Simulation summary

According to r²SCAN, triclinic Cr4SbP7 (space group P1) (under 10 GPa) has a lattice parameter a of 4.390 angstrom, a b of 6.048 angstrom, a unit cell dimension c of 6.377 angstrom, a density of 5.906 g/cm3, a mean nearest-neighbour (NN) spacing of 2.297 angstrom and a smallest first-neighbour distance of antimony of 2.326 angstrom.

At the PBEsol+DMFT level, trigonal NiPt2Ru3 (space group P3m1) shows a max. long-lived d moment (PM state) of 0.231 μB, a maximum short-time (τ = 0) d-shell moment of 1.611 μB and a mass enhancement m*/m of 1.299.

At the DFT-LDA level, SnZnSSe (space group P63mc) (remark: doubtful: it includes the strain energy of another functional's geometry) shows a formation energy of -0.41 eV/atom.

According to GGA-PBEsol, an isolated sheet of Mo2S2SeTe (both in-plane lattice constants changed by +1.6%) has a total energy per atom referenced to zero strain of 6.405 meV atom⁻¹ and a mean in-plane 2D stress (positive = tensile) of 2.160 N/m.

At the HSE06+D3 level, hexagonal Al2TeSe (space group P-6m2) (remark: without LO-TO splitting) shows an ω_max(Γ) of 457 cm⁻¹.

At the GGA-PBEsol level, PbLaBiZrO6 (space group R3) (remark: doubtful) shows a direction-averaged hole mass mh (harmonic mean) of 2.743 mₑ.

At the PET-OMat-S (machine-learned potential) level, cubic Co2Pu (space group Fd-3m) (remark: doubtful: the cell is unstable against strain in DFT) shows an isotropic aggregate VP of 2.996 km s⁻¹, an isotropic aggregate VS of 1.573 km s⁻¹ and a Debye temperature (elastic) of 219.4 K.

According to GGA-PBEsol, tetragonal AuRhMn2Sb2 (space group P-4m2) has a lattice parameter a of 4.309 angstrom, a unit cell dimension c of 6.335 angstrom, a density of 9.225 g/cm3 and a mean nearest-neighbour (NN) spacing of 2.635 angstrom.

At the r²SCAN level, orthorhombic MgHg3CdSe5 (space group C2221) shows an electron band mass of 0.04 mₑ.

At the HSE level, MgZn3Te4 (space group P-4m2) shows a theoretical smallest valence-to-conduction band gap at the same k-point of 2.445 eV and a direction-averaged hole mass mh (harmonic mean) of 0.284 mₑ. In experiments on MgZn3Te4 (alloy, F-43m), the band gap is 2.4 eV (UV-vis-NIR transmittance).

According to PET-OMat-S (machine-learned potential), trigonal SnTa2S2Se4 (space group P3m1) (remark: doubtful: it includes the strain energy of another functional's geometry) has a formation energy of -0.55 eV/atom.

According to rev-vdW-DF2, monoclinic PtSn2Se6 (space group C2/m) (+2% (001) biaxial strain) has a cell volume per atom of 24.8 Å³ per atom.